First-principles data

r2SCAN meta-GGA gives Fe1 P1 V1 (space group F-43m, cubic) a cell volume per atom of 12.4 Å3/atom.
optB88-vdW predicts that W2Mo2SeTe7 (space group Pm) has a cell volume per atom of 26.6 Å3/atom.
DFT (PBEsol) predicts that CdZnAl4O8 (space group F-43m) has a cell volume per atom of 10.0 Å3/atom.
PBE+U predicts that F7 Fe1 Hg1 Li2 (space group Imma, orthorhombic) has a cell volume per atom of 12.8 Å3/atom.
PET-OMat-S (machine-learned potential) gives Ge2 Ni3 Zn3 (space group Pm, monoclinic) ((001) biaxial strain, ε = +1.5%) a cell volume per atom of 13.2 Å3/atom.
DFT (PBEsol) predicts that ordered ZrSi0.25Ge0.75 (space group Pmm2, orthorhombic) has a cell volume per atom of 20.6 Å3/atom.
optB88-vdW gives Ga4Te2SeS (space group P3m1) a cell volume per atom of 27.8 Å3/atom.
SevenNet-0 (machine-learned potential) predicts that ordered MgGe0.5Si0.5O3 (space group Cc, monoclinic) ((010) biaxial strain, ε = +1.2%) has a cell volume per atom of 11.1 Å3/atom.
PBE+D3(BJ) gives Se (space group Pbam, orthorhombic) a cell volume per atom of 23.3 Å3/atom. Experiment gives Se (P21/c) a volume of 29.25 Å³/atom (150 K, diffraction).
DFT (PBE) predicts that Ni2 Pd1 Pt1 (space group R-3m, rhombohedral) has a cell volume per atom of 13.5 Å3/atom.
r2SCAN meta-GGA predicts that Co1 Ni1 Pt2 Si4 (space group Pm, monoclinic) has a cell volume per atom of 13.4 Å3/atom.
PBE+D3(BJ)-ATM predicts that As2 O3 (space group P-3m1, trigonal) has a cell volume per atom of 11.7 Å3/atom. Experimentally, As2 O3 (P21/c) has a volume of 16.25 Å³/atom (100 K, diffraction).
GFN1-xTB (tight binding) gives Bi5SbTe6 (space group P3m1) (-0.75% biaxial strain in the (0001) plane) a cell volume per atom of 30.1 Å3/atom.
PBE+D3(BJ) predicts that Ga3B3N5As (space group P3m1) has a cell volume per atom of 10.0 Å3/atom.
DFT (PBEsol) gives L10 NiPt (moments aligned ferromagnetically) a cell volume per atom of 12.8 Å3/atom.
PET-MAD-S 1.6 (machine-learned potential) gives B12 C2 Ge1 (space group Cm, monoclinic) (-1.2% [001] uniaxial strain) a cell volume per atom of 8.0 Å3/atom.
DFT (PBE) predicts that WMoO6 (space group Pmm2) (at 20 GPa) has a cell volume per atom of 12.9 Å3/atom.
r2SCAN meta-GGA gives Cu4 Pt1 (space group R-3m, rhombohedral) ((0001) biaxial strain, ε = +0.5%) a cell volume per atom of 12.6 Å3/atom.
PET-OMAD-S (machine-learned potential) gives Cl6 Cs1 Rb1 Zr1 (space group F-43m, cubic) a cell volume per atom of 29.8 Å3/atom.
EAM (force field) gives PtCu3 (space group Pm-3m) a cell volume per atom of 11.8 Å3/atom.
DFT (PBE) gives N2 O1 Si2 (space group Cmc21, orthorhombic) a cell volume per atom of 12.3 Å3/atom. As measured, it has a volume of 11.82 Å³/atom (diffraction).
PBE+D3(BJ) gives beta-GaSe (space group P63/mmc) a cell volume per atom of 24.5 Å3/atom. Measurements on GaSe (P63/mmc) find a volume of 24.13 Å³/atom (diffraction).
DFT (PBEsol) gives Se4 W1 Zr1 (space group P4/mmm, tetragonal) a cell volume per atom of 20.9 Å3/atom.
DFT (PBEsol) predicts that As2 Zn3 (space group Pn-3m, cubic) (pressurized to 6 GPa) has a cell volume per atom of 18.5 Å3/atom. Experiment gives As2 Zn3 (Pn-3m) at ambient pressure a volume of 19.61 Å³/atom (diffraction).
DFT (PBEsol) predicts that Ag2 Au1 Bi2 (space group Cmce, orthorhombic) has a cell volume per atom of 22.5 Å3/atom.
PET-OMAD-S (machine-learned potential) gives wurtzite BN (-1% [11-20] uniaxial strain) a cell volume per atom of 5.8 Å3/atom. In the lab, unstrained BN (F-43m) shows a volume of 5.91 Å³/atom (diffraction).
PBE+D3(BJ) predicts that O2 Sn1 Zn1 (space group Imma, orthorhombic) has a cell volume per atom of 16.8 Å3/atom.
PBE+D3(BJ) gives stannite Cu2CdSnSe4 ((001) biaxial strain, ε = -2.4%) a cell volume per atom of 24.3 Å3/atom. Measurements on unstrained Cu2CdSnSe4 (I-42m) find a volume of 24.26 Å³/atom (diffraction).
SevenNet-0 (machine-learned potential) predicts that NbCoCu (space group Imma) (+1.2% uniaxial strain along [001]) has a cell volume per atom of 13.2 Å3/atom.
DFT (PBEsol) gives orthorhombic LiCuVO4 ((010) biaxial strain, ε = -4.5%) a cell volume per atom of 9.5 Å3/atom. In experiments on unstrained LiCuVO4 (Imma), the volume is 10.29 Å³/atom (diffraction).
PET-OMAD-S (machine-learned potential) predicts that B1 N2 Sc1 (space group Pna21, orthorhombic) has a cell volume per atom of 9.0 Å3/atom.
DFT-LDA gives Li1 Sb1 Zn1 (space group P63mc, hexagonal) (-2.4% [010] uniaxial strain) a cell volume per atom of 18.7 Å3/atom.